| Crystal | Symmetry | System | measured | Theory | Mean atomic volume [A^3/atom] |
|---|---|---|---|---|---|
| GaPd₂Ba | R3̄m | - | - | DFT-PBEsol | 23.0 |
| Bi₂NiMn₆ | P6̄2m | biaxially strained by -1% in the (101̄0) plane | - | DFT-HSE06 | 19.8 |
| CdAg₂AuSc₄ | R3̄m | - | - | DFT-HSE06 | 20.4 |
| Ti₅Te₄ | I4/m | - | volume 21.65 Å³/atom (diffraction) | PET-OMat-S (machine-learned potential) | 21.8 |
| Ni₂Mg | Pnma | - | Ni2Mg (P63/mmc): volume 13.29 Å³/atom (diffraction) | MACE-MPA-0 (machine-learned potential) | 12.8 |
| Pt₂Sn₂TiSe₁₀ | P3m1 | uniaxial [11̄00] strain of +1.2% | - | vdW-DF2 | 26.8 |
| ZnCd₂Se₂Te | P3m1 | - | - | DFT-r2SCAN | 28.8 |
| NbS | P-6m2 | +0.75% biaxial strain in the (0001) plane | unstrained NbS (P-6m2): volume 15.55 Å³/atom (diffraction) | DFT-PBEsol | 15.3 |
| Cu₃Ag₄Co | P3m1 | biaxially strained by -1.5% in the (101̄0) plane | - | EAM (force field) | 14.5 |
| PdTiGe | P6̄2m | - | volume 15.52 Å³/atom (293 K, diffraction) | DFT-r2SCAN | 15.5 |
| MoCr4Al | F-43m | +0.75% uniaxial strain along [110] | - | DFT-PBEsol | 12.5 |
| In₂Ag₃ | C2/m | - | - | HSE12s | 21.1 |